PBE+D3(BJ) gives a 2D slab of ordered SnSe1.25S0.75 (Cm) (number of layers: 2) a computed bandgap of 0.74 eV. In experiments on GeTe (R3m), the optical gap is 0.5 eV. HSE gives rhombohedral GeTe a computed bandgap of 0.83 eV. In experiments on BaSnO3 (Pm-3m), the band gap is 3.0 eV (perovskite, approximate). HSE predicts that cubic BaSnO3 (Pm-3m) has a computed bandgap of 2.37 eV. In experiments on AlN (F-43m), the band gap is 5.4 eV (zincblende, 298 K). PBEsol0 predicts that AlN (F-43m) has a computed bandgap of 5.17 eV. GGA-PBEsol gives a (100)-oriented film of TiNiSi2 (approximately 8 Å thick, indexed in the ordered unit cell, with Ta on the outermost Ti sites) a computed bandgap of 0.00 eV. DFT-LDA predicts that BaSrTiNbO6 (Pmmm) has a computed bandgap of 0.00 eV. DFT-LDA gives TaNbWSe2S4 (Cm) a computed bandgap of 0.00 eV. HSE06@PBE predicts that GeSiN2O(001) (P21) (thickness t = 4.8 Å) has a computed bandgap of 3.88 eV. PW91 predicts that Fe2Mn(0001) (P-3m1) (thickness t = 6.0 Å) (remark: not the ground state) has a computed bandgap of 0.00 eV. HSEsol gives GaAlAsSb(11-20) (P3m1) (thickness t = 8.5 Å) a computed bandgap of 1.73 eV. GGA-PBE gives Mg2ZnIn (Imm2) a computed bandgap of 0.00 eV. GGA-PBE predicts that NaYZnN2 (I4mm) has a computed bandgap of 0.92 eV. HSE06@PBE gives Zn2SnO4(010) (Pbam) (thickness t = 14.6 Å) a computed bandgap of 3.13 eV. HSE06@PBE predicts that orthorhombic BiF3 has a computed bandgap of 6.58 eV. r²SCAN predicts that CsLaS2 (R-3m) has a computed bandgap of 2.84 eV. GGA-PBEsol gives AgCu2Al3(100) (C2) (thickness t = 6.8 Å) a computed bandgap of 0.00 eV. mBJ predicts that InAlO3 (R3c) has a computed bandgap of 4.27 eV. HSE gives ordered Cd0.5Zn0.5S(11-20) (R3m) (thickness t = 7.9 Å) a computed bandgap of 3.14 eV. RPBE gives ordered Sn0.5Si0.5O2 (C2221) a computed bandgap of 3.14 eV. HSE gives HfSnC2 (P-4m2) a computed bandgap of 1.43 eV. Experiment gives bulk Sn (α) a band gap of 0.0 eV (300 K, direct). GGA-PBE predicts that the (001) surface of bct Sn (I4/mmm) (10.5 Å film) has a computed bandgap of 0.00 eV. r²SCAN predicts that Al5InGa2P2As6 (Pm) has a computed bandgap of 1.61 eV. HSE06@PBE gives the (001) surface of Ge2Si (Cmcm) (13.1 Å film, hydrogen-capped) a computed bandgap of 0.91 eV. As measured, W0.5Mo0.5S2 (alloy, P63/mmc) has an optical gap of 1.87 eV (1 layer, reflectance contrast at room temperature). PBE+rVV10L gives a 2D slab of ordered W0.5Mo0.5S2 (Cm) (number of layers: 2) a computed bandgap of 1.26 eV.